Computed values

MnFe2CoNi8 (Pmm2, No. 25) by PET-OMat-S (machine-learned potential) (remark: without LO-TO splitting) → ω_max(Γ) 282 1/cm
MnTi2O4 (I-4m2, No. 119), in the unit cell of MnCr2O4 by DFT-LDA → ⟨d_NN⟩ 1.922 Å, average distance from the Ti site to its 6 nearest neighbors 1.992 Å
Cd2Hg2STe3 (Pm, No. 6), +2.4% biaxial strain parallel to (100) by GGA-PBEsol → volume 32.4 Å³ per atom
Pb4SSe3 (P4/mmm, No. 123) by DFT-LDA (remark: doubtful: it includes the strain energy of another functional's geometry) → ΔH_f -0.52 eV/atom
Ag3TaSb2O9 (P-3m1) by MACE-MPA-0+D3(BJ) (machine-learned potential) → ΔH_f -1.44 eV/atom
cubic diamond (C) by r2SCAN+rVV10 → volume 5.6 Å³ per atom [expt.: volume 5.67 Å³/atom (303 K, diffraction)]
TiO2 (Fd-3m, No. 227), +2.25% biaxial strain parallel to (001) by PET-OMAD-S (machine-learned potential) → strain energy E_s 4.553 meV atom⁻¹, average in-plane stress (tensile positive) 1.357 GPa
HfSe2, two-dimensional crystal by GGA-PBEsol → EA 5.04 eV